{"formula": "Ge1 Pb1 Si14", "sg": "P-42m, No. 111", "xc": "PBEsol", "volume [Å³ per atom]": 21.1}
{"formula": "Nb1 O4 Zr1", "sg": "P4/mmm, No. 123", "xc": "PBEsol", "volume [Å³ per atom]": 10.5}
{"formula": "W2S3Se", "sg": "P3m1", "xc": "PBE+D3(BJ)", "volume [Å³ per atom]": 18.0}
{"formula": "CdCl2-type NiCl2", "xc": "LDA", "volume [Å³ per atom]": 18.0, "experimental value": "volume 20.31 Å³/atom (diffraction)"}
{"formula": "Mo2SSe3", "sg": "Pmn21", "xc": "r2SCAN+D3(BJ)", "volume [Å³ per atom]": 19.8}
{"formula": "Ni1 Pt1 Ru1 Si6", "sg": "Imm2, No. 44", "xc": "PBEsol", "volume [Å³ per atom]": 14.5}
{"formula": "Cd3In", "sg": "Immm", "case": "-1.6% uniaxial strain along [100]", "xc": "PBEsol", "volume [Å³ per atom]": 22.4}
{"formula": "Ge2 Si2 V1 W1", "sg": "P4/mmm, No. 123", "case": "-1% biaxial strain in the (001) plane", "xc": "optB88-vdW", "volume [Å³ per atom]": 14.3}
{"formula": "tetragonal PbTiO3", "sg": "P4mm", "case": "-1% biaxial strain in the (001) plane", "xc": "PET-OMat-S (machine-learned potential)", "volume [Å³ per atom]": 14.0, "experimental value": "unstrained PbTiO3 (P4mm): volume 12.62 Å³/atom (298 K, diffraction)"}
{"formula": "Ca1 Mn1 Te2", "sg": "C2/m, No. 12", "xc": "MACE-MPA-0 (machine-learned potential)", "volume [Å³ per atom]": 28.9}
{"formula": "Mo1 O6 W1", "sg": "P4/nmm, No. 129", "xc": "SevenNet-l3i5 (machine-learned potential)", "volume [Å³ per atom]": 14.6}
{"formula": "Cd1 Te1", "sg": "P6422, No. 181", "xc": "SevenNet-0 (machine-learned potential)", "volume [Å³ per atom]": 32.5, "experimental value": "Cd1 Te1 (F-43m): volume 34.01 Å³/atom (diffraction)"}
{"formula": "C5 Ge2 Si4 Sn3", "sg": "Cm, No. 8", "xc": "PBE", "volume [Å³ per atom]": 15.6}
{"formula": "Bi3 Lu3 Ni1 Pt2", "sg": "Imm2, No. 44", "xc": "PET-OMat-S (machine-learned potential)", "volume [Å³ per atom]": 23.8}
{"formula": "As1 In3 P2", "sg": "P3m1, No. 156", "xc": "GFN1-xTB (tight binding)", "volume [Å³ per atom]": 27.0}
{"formula": "wurtzite CuCl", "xc": "PBE", "volume [Å³ per atom]": 20.1, "experimental value": "volume 21.25 Å³/atom (diffraction)"}
{"formula": "ZnSeO3", "sg": "Pbca", "case": "+1.5% uniaxial strain along [100]", "xc": "PBEsol", "volume [Å³ per atom]": 13.6, "experimental value": "unstrained ZnSeO3 (Pbca): volume 13.40 Å³/atom (diffraction)"}
{"formula": "T2-MgAl2C2", "sg": "P-3m1, No. 164", "case": "+1.2% biaxial strain in the (0001) plane", "xc": "PBE", "volume [Å³ per atom]": 11.8, "experimental value": "unstrained MgAl2C2 (P-3m1): volume 11.49 Å³/atom (298 K, diffraction)"}
{"formula": "Ga1 Ni2 Sb1", "sg": "Pmn21, No. 31", "case": "+1.2% biaxial strain in the (001) plane", "xc": "PBE", "volume [Å³ per atom]": 15.9}
{"formula": "Pb8 Se1 Te7", "sg": "C2/m, No. 12", "case": "+0.8% uniaxial strain along [010]", "xc": "PBE", "volume [Å³ per atom]": 34.8}
{"formula": "β-CsCl", "case": "+1% biaxial strain in the (001) plane", "xc": "PET-OMAD-S (machine-learned potential)", "volume [Å³ per atom]": 41.6, "experimental value": "unstrained CsCl (Fm-3m): volume 43.24 Å³/atom (diffraction)"}
{"formula": "Li1 Nb1 O3", "sg": "P4/mbm, No. 127", "xc": "PBE", "volume [Å³ per atom]": 11.5, "experimental value": "Li1 Nb1 O3 (R3c): volume 10.62 Å³/atom (300 K, diffraction)"}
{"formula": "Ag2 Li1", "sg": "P-62m, No. 189", "case": "-1.2% uniaxial strain along [1-100]", "xc": "RPBE", "volume [Å³ per atom]": 17.1}
{"formula": "CdHgS2", "sg": "P3m1", "xc": "PET-OMAD-S (machine-learned potential)", "volume [Å³ per atom]": 25.0}
{"formula": "NaCl-type SrTe", "case": "-1.6% biaxial strain in the (001) plane", "xc": "LDA", "volume [Å³ per atom]": 34.0}
{"formula": "Fe2PtNi", "sg": "Cmmm", "case": "-2% biaxial strain in the (010) plane", "xc": "PBEsol", "volume [Å³ per atom]": 12.0}
{"formula": "tetragonal PdO", "sg": "P42/mmc, No. 131", "xc": "PBEsol", "volume [Å³ per atom]": 12.3, "experimental value": "volume 12.23 Å³/atom (diffraction)"}
{"formula": "As1 Nb1", "sg": "P63/mmc, No. 194", "xc": "PET-OMAD-S (machine-learned potential)", "volume [Å³ per atom]": 17.3, "experimental value": "As1 Nb1 (I41md): volume 17.39 Å³/atom (diffraction)"}
{"formula": "K2TaNbO6", "sg": "R3m", "xc": "PBEsol", "volume [Å³ per atom]": 12.7}
{"formula": "Ga6 N5 P1", "sg": "Cm, No. 8", "case": "+2% biaxial strain in the (001) plane", "xc": "PET-MAD-S 1.6 (machine-learned potential)", "volume [Å³ per atom]": 12.9}
{"formula": "SnPb2O6", "sg": "C2/m", "xc": "SevenNet-0 (machine-learned potential)", "volume [Å³ per atom]": 13.6}
{"formula": "Al1 Ga1 In1 P3", "sg": "Cm, No. 8", "case": "at 4 GPa", "xc": "PBE", "volume [Å³ per atom]": 21.5}